Calculated properties

RPBE on rescaled PBEsol geometries run on Ru (01-14) surface (P63/mmc), non-reconstructed, misoriented from the (0001) plane (remark: not checked against measurements) finished: work function = 4.34 eV [experimental value: Ru (hcp, P63/mmc): work function 4.7 eV]
RPBE on rescaled PBEsol geometries run on Ta (110) surface (Im-3m), unreconstructed surface (remark: not checked against measurements) finished: work function = 4.62 eV [experimental value: work function 4.8 eV (single crystal, (110) face, linear temperature fit extrapolated to 0 K, thermionic emission)]
LDA on rescaled PBEsol geometries run on Mo (110) surface (Im-3m), unreconstructed surface (remark: not checked against measurements) finished: work function = 4.85 eV [experimental value: work function 4.95 eV ((110) face)]
r2SCAN+rVV10 on rescaled PBEsol geometries run on Cu (557) surface (Fm-3m), non-reconstructed, misoriented from the (111) plane (remark: not checked against measurements) finished: work function = 4.76 eV [experimental value: Cu (Fm-3m): work function 4.46 eV (polycrystal, contact potential)]
optB88-vdW//rev-vdW-DF2 run on Ni-Al compound Ni2Al3 (P-3m1), (10-12) facet, outer planes as cut: AlNi/AlNi/Al/AlNi at depths of 0.0/0.5/1.3/2.0 Å, axes: 4.0 × 4.0 × 4.9 Å (remark: not checked against measurements) finished: work function = 4.83 eV
r2SCAN+rVV10//rev-vdW-DF2 run on Rh-Al compound RhAl (Pm-3m), (100) facet, outer planes as cut: Rh/Al/Rh/Al at depths of 0.0/1.5/3.0/4.5 Å (remark: not checked against measurements) finished: work function = 4.33 eV
DFT-PBEsol run on epitaxial two-monolayer Rh film constrained to the in-plane lattice of its Ir(111) substrate (remark: the added element's arrangement is assumed) finished: work function = 5.28 eV
RPBE//rev-vdW-DF2 run on tungsten silicide (WSi2) (I4/mmm), (102) facet, outer planes as cut: Si/Si/W/Si at depths of 0.0/0.4/0.8/1.2 Å, axes: 3.2 × 3.2 × 7.9 Å (remark: not checked against measurements) finished: work function = 4.92 eV [experimental value: WSi2 (I4/mmm): work function 4.7 eV (300 K)]